Computed values

Within HSE06, monoclinic Cu₂Ga₂Te₃S in C2 is found to have a calculated least direct gap of 1.42 eV and a calculated band gap with spin-orbit coupling of 1.26 eV.

Within HSE06, half-Heusler ZrRhBi is found to have a calculated least direct gap of 1.73 eV.

Within r²SCAN+U, orthorhombic PtVO₄ in Cmmm is found to have a bulk modulus of 265 GPa.

ZnBeTe2 in I-42d was studied in the Wannier-Mott model (on r²SCAN's masses and permittivity) (remark: by the Wannier-Mott model), where its calculated binding energy of the exciton that the optical gap counts equals 0.07 eV.

Within r²SCAN+DMFT at 600 K with a fixed double counting, MnTeS in P3m1 is found to have a magnetic ions' share of the states at the poorer edge of the gap by DMFT, taken as 0 if there is no gap or a wide band sets it of 0.00 %.

Within r2SCAN, rhombohedral Fe₅Ga₂Si in R-3m (NM calculation) is found to have a formation energy of 0.3 eV per atom.

rhombohedral Bi₂Ge₃Se₆ in R3m was studied in vdW-DF-cx, where its volume equals 25 Å³ per atom.

monoclinic SrMn₄O₈ in C2/m was studied in r2SCAN, where its shear modulus equals 44 GPa and its Young's modulus equals 113 GPa.

Within r2SCAN, a (110) slab of monoclinic NiAs₂ in C2/c (NM calculation) is found to have a surface energy of 0.9 J/m².

Y3ThFe8 in R3m was studied in r²SCAN with spin-orbit coupling, self-consistent, where its self-consistent anisotropy constant K in r2SCAN equals -2.18 MJ/m³ and its self-consistent anisotropy energy per magnetic atom in r2SCAN equals -0.304 meV.

zinc-blende InAs was studied in r²SCAN+rVV10, where its formation energy equals -0.4 eV per atom. Experimentally, it has a formation enthalpy of -58.6 kJ/mol (298 K).

A (213) slab of tetragonal Cu₃AsTe₄ in I-42m was studied in r²SCAN+rVV10, where its surface energy equals 0.5 J/m².

orthorhombic Y₂SiSe in Cmcm was studied in r²SCAN+rVV10, where its volume equals 23 Å³ per atom.

Within r2SCAN, a (30-1) slab of monoclinic HfTa₃N₆ in P2₁/m is found to have a work function of 4.8 eV.

Within HSE06, orthorhombic AgAsSe in Pnma is found to have a bulk modulus in HSE06 of 45 GPa, a shear modulus in HSE06 of 14 GPa and a Young's modulus in HSE06 of 36.9 GPa.

defect chalcopyrite CdGa₂Se₄ in I-4 was studied in r²SCAN+rVV10, where its volume equals 26 Å³ per atom. As measured, CdGa2Se4 (I-4) has a volume of 25.28 Å³/atom (diffraction).

Within r²SCAN+DMFT at 600 K, hexagonal ZnTi₃N₂ in P6₃/mmc is found to have a magnetic ions' share of the states at the poorer edge of the gap by DMFT, taken as 0 if there is no gap or a wide band sets it of 0.00 %.

A (001) slab of orthorhombic NbAu in Cmme was studied in r2SCAN, where its surface energy equals 1.1 J/m².

Within r²SCAN+rVV10, Tl3BS3 in P21/m is found to have a density of 6.92 g/cm³, an energy above competing phases of -13 meV/atom and a cohesive energy of 3.74 eV/atom.

A (111) slab of cubic Mn₂Al₃ in P4₁32 was studied in r2SCAN, where its work function equals 4.3 eV.

Within G0W0 from r²SCAN, before the exciton, orthorhombic SrB₄S₇ in Pmn2₁ is found to have a calculated band gap by G0W0, before the exciton of 4.37 eV.

monoclinic As₂TeSe₂ in C2/m was studied in HSE06, where its calculated band gap equals 1.1 eV. In experiments on As2TeSe2 (amorphous), the optical gap is 1.0 eV (298 K, glass; edge at 15% transmission, 0.178 cm thick (absorption about 8 cm-1), optical transmission).

Within QSGW with the vertex, half-Heusler TaRhSn is found to have a band gap by QSGW with the vertex of 1.29 eV and a least direct gap by QSGW with the vertex of 1.66 eV.

Within r²SCAN+U, BaV10O15 in Cmce is found to have a formation energy of -2.6 eV per atom.